1T-VSe2 (P-3m1) was studied in rev-vdW-DF2, Reuss's bound, as under hydrostatic pressure, where its bulk modulus equals 36 GPa. Experiment gives it a bulk modulus of 46.5 GPa (1T trigonal, 300 K, high-pressure powder x-ray diffraction).
GaV₄S₈ (F4̄3m, cubic) was studied in AM05, where its spin moment of V equals 0.09 μB. In the lab, GaV4S8 (rhombohedral lacunar spinel, R3m) shows an ordered moment of 0.22 μB (for V, 1.5 K, powder neutron diffraction).
W₅B₂₁ (P6₃/m, hexagonal) was studied in PBEsol, where its energy of formation equals -0.25 eV per atom.
Ag₇PbP₃S₁₂ (P2₁/c, monoclinic) was studied in PBE (remark: it relaxed far from the starting structure), where its calculated least direct gap equals 1.65 eV.
CsCl-type TmCd (Pm-3m) was studied in vdW-DF-cx, where its energy of formation equals -0.34 eV per atom.
Within PBE+D3, Ca3WO6 (P21/c) is found to have a calculated band gap of 3.22 eV. In the lab, it shows a band gap of 3.6 eV (powder, diffuse reflectance).
rock-salt muriate of potash (Fm3̄m, cubic) was studied in PBEsol, where its volume equals 30.4 Å³ per atom. When it is measured, the volume is 31.15 Å³/atom (diffraction).
Within rVV10, CrBr3 (R-3) (remark: without LO-TO splitting) is found to have a top optical phonon of 283 cm⁻¹. In the lab, it shows a highest zone-centre phonon of 278 cm⁻¹ (rhombohedral BiI3 type, single crystal, Raman spectroscopy).